{"compound": "orthorhombic Y8P4TeSe3", "space_group": "#44", "system": "at 1 GPa", "method": "r2SCAN", "a-axis length [angstrom]": 4.014, "b-axis length [angstrom]": 27.49, "lattice parameter c [angstrom]": 6.950, "D_calc [g/cm3]": 5.196, "average nearest-neighbor distance ⟨dNN⟩ [angstrom]": 2.820, "shortest bond length from P to its first coordination sphere [angstrom]": 2.748}
{"compound": "Ag2SbGaTe4", "space_group": "Fmm2", "method": "r2SCAN", "a-axis length [angstrom]": 8.589, "b-axis length [angstrom]": 10.09, "lattice parameter c [angstrom]": 12.01, "D_calc [g/cm3]": 5.858, "average nearest-neighbor distance ⟨dNN⟩ [angstrom]": 2.706}
{"compound": "B-Ta2O5", "space_group": "#15", "system": "-3% uniaxial strain along [100]", "method": "HSE06", "a-axis length [angstrom]": 12.43, "b-axis length [angstrom]": 4.920, "lattice parameter c [angstrom]": 5.572, "D_calc [g/cm3]": 8.843, "average nearest-neighbor distance ⟨dNN⟩ [angstrom]": 1.880, "shortest bond length from Ta to its first coordination sphere [angstrom]": 1.826, "expt.": "Ta2O5 (C2/c): a = 12.785, b = 4.854, c = 5.528 Å (X-ray powder diffraction, on the paper's own axes); unstrained Ta2O5 (phase not stated): density = 7.93 g/cm³ (298 K)"}
{"compound": "tetragonal ZrSnS4 (zirconium tin sulfide)", "space_group": "#115", "system": "-3% uniaxial strain along [001]", "method": "HSE06", "a-axis length [angstrom]": 7.426, "lattice parameter c [angstrom]": 10.18, "D_calc [g/cm3]": 4.000, "average nearest-neighbor distance ⟨dNN⟩ [angstrom]": 2.549, "shortest bond length from S to its first coordination sphere [angstrom]": 2.532, "largest S–ligand distance in the first coordination shell [angstrom]": 2.592}
{"compound": "As4SO7", "space_group": "P-1", "method": "r2SCAN+D3(BJ)", "a-axis length [angstrom]": 6.847, "b-axis length [angstrom]": 7.260, "lattice parameter c [angstrom]": 8.185, "D_calc [g/cm3]": 3.795, "average nearest-neighbor distance ⟨dNN⟩ [angstrom]": 1.754, "shortest bond length from S to its first coordination sphere [angstrom]": 2.018}
{"compound": "triclinic SeS", "space_group": "#1", "system": "+2% biaxial strain in the (001) plane", "method": "HSE06+D3", "a-axis length [angstrom]": 4.692, "b-axis length [angstrom]": 4.748, "lattice parameter c [angstrom]": 9.214, "D_calc [g/cm3]": 3.061, "average nearest-neighbor distance ⟨dNN⟩ [angstrom]": 2.144, "shortest bond length from S to its first coordination sphere [angstrom]": 2.031, "expt.": "unstrained SeS (phase not stated): density = 3.056 g/cm³ (273 K)"}
{"compound": "Ba2PtO2F2", "space_group": "I4/mmm", "system": "-3.6% biaxial strain in the (110) plane", "method": "r2SCAN", "a-axis length [angstrom]": 4.139, "lattice parameter c [angstrom]": 13.64, "D_calc [g/cm3]": 7.686, "average nearest-neighbor distance ⟨dNN⟩ [angstrom]": 2.365, "shortest bond length from Ba to its first coordination sphere [angstrom]": 2.587, "largest Ba–ligand distance in the first coordination shell [angstrom]": 2.782}
{"compound": "orthorhombic GaAl5P5As", "space_group": "#25", "method": "HSE06", "a-axis length [angstrom]": 3.896, "b-axis length [angstrom]": 3.897, "lattice parameter c [angstrom]": 16.51, "D_calc [g/cm3]": 2.878, "average nearest-neighbor distance ⟨dNN⟩ [angstrom]": 2.380, "shortest bond length from Ga to its first coordination sphere [angstrom]": 2.377}
{"compound": "orthorhombic Ca2Co2CuO5 (calcium cobalt copper oxide)", "space_group": "#38", "system": "-1% biaxial strain in the (001) plane", "method": "r2SCAN", "a-axis length [angstrom]": 3.172, "b-axis length [angstrom]": 3.785, "lattice parameter c [angstrom]": 19.36, "D_calc [g/cm3]": 4.880, "average nearest-neighbor distance ⟨dNN⟩ [angstrom]": 2.006, "shortest bond length from Cu to its first coordination sphere [angstrom]": 1.894}
{"compound": "rhombohedral Ti-W-Co-Cu compound TiWCo9Cu", "space_group": "#160", "method": "PBEsol", "a-axis length [angstrom]": 5.021, "lattice parameter c [angstrom]": 18.24, "D_calc [g/cm3]": 10.32, "average nearest-neighbor distance ⟨dNN⟩ [angstrom]": 2.462, "shortest bond length from W to its first coordination sphere [angstrom]": 2.454, "largest W–ligand distance in the first coordination shell [angstrom]": 2.550}
{"compound": "orthorhombic Pt5NiGe3 (platinum nickel germanide)", "space_group": "#38", "system": "at 6 GPa", "method": "r2SCAN", "a-axis length [angstrom]": 3.531, "b-axis length [angstrom]": 11.41, "lattice parameter c [angstrom]": 6.479, "D_calc [g/cm3]": 15.92, "average nearest-neighbor distance ⟨dNN⟩ [angstrom]": 2.437, "shortest bond length from Ge to its first coordination sphere [angstrom]": 2.363}
{"compound": "tetragonal Ag-Cu-In compound Ag12CuIn3", "space_group": "#123", "system": "-1.2% uniaxial strain along [110]", "method": "r2SCAN", "a-axis length [angstrom]": 4.128, "lattice parameter c [angstrom]": 16.60, "D_calc [g/cm3]": 9.994, "average nearest-neighbor distance ⟨dNN⟩ [angstrom]": 2.865, "shortest bond length from Cu to its first coordination sphere [angstrom]": 2.806, "largest Cu–ligand distance in the first coordination shell [angstrom]": 2.937}